Calculated properties

With DFT (PBEsol), we obtain for SrLi2SiTe4 (I222) a frequency of the lowest Γ-point optical mode (negative values denote imaginary frequencies) of 46.98 cm⁻¹. With DFT (PBEsol), we obtain for Zr2PN (P4/mmm) a density of states N(E) averaged over approximately E_F ± 0.4 eV of 0.409 states/eV per atom, a Voigt–Reuss–Hill shear modulus of 105.0 GPa, a Hill-averaged Young's modulus of 264.2 GPa, a maximum zone-centre vibrational frequency of the computational cell of 467.8 cm⁻¹, a Poisson's ratio (Voigt–Reuss–Hill average) of 0.259 and a longitudinal acoustic velocity (polycrystalline average) of 7.166 km/s. Calculations on 6H-ZnS with DFT (PBEsol) yield a frequency of the lowest Γ-point optical mode (negative values denote imaginary frequencies) of 42.06 cm⁻¹, a one-third of the trace of the high-frequency dielectric tensor of 6.073, a long-wavelength refractive index n_∞ averaged over polarisation directions of 2.464 and an optical anisotropy Δn (n_e − n_o) of 0.008. In the lab, ZnS (cubic, F-43m) shows a refractive index of 2.4 (at 632 nm, 298 K). In the lab, ZnS (phase not stated) shows an electronic permittivity of 5.2 (optical dielectric constant). In the lab, ZnS (wurtzite, P63mc) shows a size of the birefringence of 0.004 (single crystal, at 1400 nm). Calculations on CdI2-type HfSe2 (-3.6% (0001) biaxial strain, out-of-plane dimension fixed) with r2SCAN0 yield a calculated minimum direct band gap of 2.800 eV. In the lab, unstrained HfSe2 (1T, P-3m1) shows a smallest direct gap of 2.02 eV (reflectivity). With DFT (PBEsol), we obtain for SrCaZnAs2 (Cmc2_1) (+1.6% (100) biaxial strain, out-of-plane dimension fixed) a frequency of the lowest Γ-point optical mode (negative values denote imaginary frequencies) of 76.02 cm⁻¹. With HSE12, we obtain for Cu3Sn4 (C2/m) a calculated E_g of 0.00 eV. With DFT (r2SCAN), we obtain for Cd2ZnTe3 (Cmc21) an effective mass of electrons of 0.10 mₑ. With hybrid DFT (HSE06), we obtain for NbIr (P2_1/m) (remark: doubtful: it includes the strain energy of another functional's geometry) a formation enthalpy of -0.67 eV per atom. With DD-r2SCANH, we obtain for Ba5P4 (Cmce) (+3% (001) biaxial strain, out-of-plane dimension fixed) a calculated minimum direct band gap of 2.034 eV. With DFT (PBEsol), we obtain for Y6BiO12 (R-3) (-3% isotropic strain within the (11-20) plane) an average volume per atom of 13.3 Å³/atom. Calculations on SnGeSi2O8 (Immm) with hybrid DFT (HSE06) yield a calculated E_g of 4.70 eV. Calculations on Mo3Te5Se (R3) with r2SCAN+rVV10 yield an average volume per atom of 25.3 Å³/atom. With DFT (r2SCAN), we obtain for Pt5Ga (P2/m) a unit-cell edge length a of 3.955 Å, a b-axis lattice constant of 3.936 Å, a cell length c of 6.135 Å, a mass per unit volume of 19.20 g/cc, a nearest-neighbor distance averaged over all atoms of 2.724 Å and an average distance d_avg from Ga to the 12 nearest atoms of 2.753 Å. Calculations on full-Heusler ZrRu2Sn (-0.5% isotropic strain within the (001) plane) with hybrid DFT (HSE06) yield an elastic strain energy of 1.104 meV atom⁻¹ and a mean in-plane stress σ_∥ (positive = tensile) of -2.192 GPa. With TASK, we obtain for Zn2PAt (I-42d) a hole eff. mass (directional harmonic avg.) of 0.328 mₑ. Calculations on La2YO3 (P-3m1) (+1.2% isotropic strain within the (0001) plane) with hybrid DFT (HSE06) yield a frequency of the lowest Γ-point optical mode (negative values denote imaginary frequencies) of 106.7 cm⁻¹.